## RbMgBi (P4/nmm), in the unit cell of KMgBi
revTPSS results
direction-averaged hole mass m<sub>h</sub> (harmonic mean): 0.402 mₑ

## wurtzite SiGe (P63mc)
r²SCAN results
calculated lowest direct bandgap: 0.761 eV

## MgGaAlSe<sub>4</sub> (I-4), at a pressure of 1 GPa
r²SCAN results
cell parameter a: 5.714 angstrom
lattice parameter c: 10.71 angstrom
calculated density: 4.148 g/cc
avg. NN distance r<sub>NN</sub>: 2.419 angstrom
shortest center-to-vertex distance in the Ga coordination polyhedron: 2.411 angstrom
longest Ga–neighbour distance in the first coordination sphere: 2.411 angstrom

## SrPbZrTiO6 (P4mm), on the lattice of BaPbZrTiO6
HSE06 results
calculated lowest direct bandgap: 3.796 eV

## FePt<sub>3</sub> (P4/mmm), +1.5% isotropic strain within the (001) plane
PBEsol results
electronic density of states near the Fermi level (within about 0.4 eV): 0.947 states/eV per atom
largest local magnetic moment (spin contribution): 3.245 μ_B
energy relative to the unstrained structure: 5.703 meV/atom
mean in-plane stress (negative in compression): 4.095 GPa
experiment: unstrained FePt3 (Pm-3m): ordered moment 3.3 μB (for Fe)

## CdHgS<sub>2</sub> (R3m), +1% [11-20] uniaxial strain, lateral dimensions fixed
WC results
remark: without LO-TO splitting
highest phonon wavenumber at q = 0 (without LO–TO splitting): 306 cm^-1

## open-framework elemental silicon (Si24) (Cmcm), -1.5% isotropic strain within the (100) plane
GFN1-xTB (tight binding) results
CBM effective mass: 0.43 mₑ
experiment: unstrained Si (phase not stated): electron mass 0.19 m_e (light electrons (smaller of two masses))

## Sn<sub>2</sub>PbSi (P3m1)
r2SCAN+rVV10 results
remark: doubtful: it includes the strain energy of another functional's geometry
heat of formation: 0.22 eV/atom

## CdCoVO4 (Pmmn)
PBE+U results
cell parameter a: 6.032 angstrom
cell length b: 11.02 angstrom
lattice parameter c: 5.173 angstrom

## In<sub>2</sub>GaAlSb<sub>4</sub> (Pmm2)
PET-MAD-S 1.6 (machine-learned potential) results
lowest optical phonon frequency at Γ (imaginary shown as negative): 44.68 cm^-1

## Al<sub>2</sub>O<sub>3</sub> (aluminum(III) oxide) (R-3)
PBEsol results
remark: without LO-TO splitting
highest phonon wavenumber at q = 0 (without LO–TO splitting): 727 cm^-1
experiment: Al2O3 (corundum, R-3c): highest zone-centre phonon 751 cm⁻¹ (ceramic, Raman backscattering)

## GeBi<sub>2</sub>Se<sub>2</sub>Te<sub>2</sub> (Imm2)
PBE results
remark: doubtful: it includes the strain energy of another functional's geometry
heat of formation: -0.12 eV/atom